DFT results

HSE06 predicts that Cs2W3O8F4 [C2] has a computed band gap of 4.21 eV.
r2SCAN predicts that AgTa4S8 [P6_3/mmc] has a formation energy of -1.12 eV per atom.
r²SCAN+rVV10 gives Na6SbP [I4_1/amd] a density of 2.62 g/cm³, an energy above competing phases of 32 meV/atom and a cohesive energy of 2.13 eV/atom.
r²SCAN+rVV10 predicts that Cd3ZnO4 [R-3m] has a volume of 12.0 Å³ per atom.
HSE06, on the structure from r²SCAN predicts that Ba8Ta14WTcO48 [P312] has an electronic permittivity of 3.57.
an optimally tuned hybrid (PBE-based, with a spin-orbit correction) predicts that Al2SbAs [P-4m2] has a computed excess of the least direct gap over the band gap, by the optimally tuned hybrid of 0.00 eV.
r2SCAN gives a (210) slab of FeSi-type CoSi (no spin) a surface energy of 2.25 J/m².
r²SCAN+rVV10 gives Mg3TeSe2 [Cmcm] a computed band gap of 1.82 eV.
r2SCAN gives a (10-17) slab of InAlTe2 [P6_3mc] (remark: perhaps lowered by a distortion) a surface energy of 0.44 J/m².
r2SCAN gives SrCaO2 [P4/mmm] a formation energy of -3.04 eV per atom.
r2SCAN gives the neutral point defect Va_Mn in Mg6VMn3Fe5H30 [P1] a change of the net moment by a vacancy of 5 μB.
r2SCAN gives Zr3NbP8 [Pm] a bulk modulus of 138 GPa.
r²SCAN+D4 predicts that Ta2Sb3S4 [P-1] has a largest atomic moment of 0.24 μB, a magnetisation of 0.00 T, a size of the spin polarisation at Fermi level of 0.00 % and a lead of parallel spins over the best other order of -4 meV per magnetic atom.
r2SCAN predicts that Cd5Sn3Ge2N10 [I-4] has a formation energy of 0.04 eV per atom.
r2SCAN gives Sc4NiAu3Pb4 [P6_3mc] a density of 10.49 g/cm³, an energy above competing phases of 93 meV/atom, a cohesive energy of 4.06 eV/atom and a states at Fermi level of 0.32 per eV per atom.
a fit to the RPA's screening (on r²SCAN's bands) predicts that SrSc2Hf4S12 [P-31m] has an inverse range of the screening of 1.26 Å⁻¹.
r2SCAN predicts that YFeAl2 [Cmcm] has a volume of 18.4 Å³ per atom.
r2SCAN gives Cu2NiAl [P4mm] a density of 7.59 g/cm³, an energy above competing phases of 57 meV/atom, a cohesive energy of 4.29 eV/atom and a states at Fermi level of 0.35 per eV per atom.
r²SCAN+rVV10 gives Ba3AlO3NHF [Cmce] a density of 5.60 g/cm³, an energy above competing phases of -14 meV/atom and a cohesive energy of 5.38 eV/atom.
HSE06 gives Dy5Os2O12 [C2/m] (remark: 4f levels left out) a computed least direct gap of 1.41 eV.
r2SCAN gives a neutral O vacancy in RhTc2O6 [P-31m] a change of the net moment by a vacancy of 0.00 μB.
r²SCAN+rVV10 gives antiperovskite Sr3GeO [Pnma] a computed band gap of 0.56 eV.
r²SCAN+U+rVV10 predicts that CuMgSe4O10 [P-1] has a density of 4.32 g/cm³ and an energy above competing phases of 22 meV/atom.
r²SCAN+rVV10 predicts that claudetite (As2O3) [P2_1/c] has a volume of 15.3 Å³ per atom. As measured, it has a volume of 15.74 Å³/atom (diffraction).